Computed values

Q: What does r²SCAN+rVV10 give for KLiBe5F12 in P21?
A: The net magnetic moment μ is 0.00 μ_B/atom.

Q: What does DFT-r2SCAN give for cubic europium hexaboride (EuB<sub>6</sub>) in Pm-3m (remark: the magnetic order is undecided)?
A: The net magnetic moment μ is 0.98 μ_B/atom.
As measured, EuB6 (Pm-3m) has a saturation moment per atom of 1 μB (cubic hexaboride).

Q: What does DFT-r2SCAN give for monoclinic BaZn<sub>3</sub>Sb<sub>3</sub> in C2/m?
A: The net magnetic moment μ is 0.00 μ_B/atom.

Q: What does DFT-r2SCAN give for double perovskite LiLa<sub>2</sub>TaO<sub>6</sub>?
A: The net magnetic moment μ is 0.00 μ_B/atom.